DFT results

When Ni2SbTe (P-6m2) is calculated with r²SCAN+rVV10, the volume is 17.5 Å³/atom.
When CsSmCdSe₃ (Cmcm) is calculated with DFT-r2SCAN, the volume is 32.9 Å³/atom. In the lab, it shows a volume of 31.66 Å³/atom (153 K, diffraction).
We ran DFT-r2SCAN on GaHf₃N₂ (P6₃/mmc) and found that its volume is 14.1 Å³/atom.
We ran r²SCAN+rVV10 on CH₂ON₄ (P4₁2₁2) and found that its volume is 9.9 Å³/atom. Experiment gives it a volume of 10.51 Å³/atom (296 K, diffraction).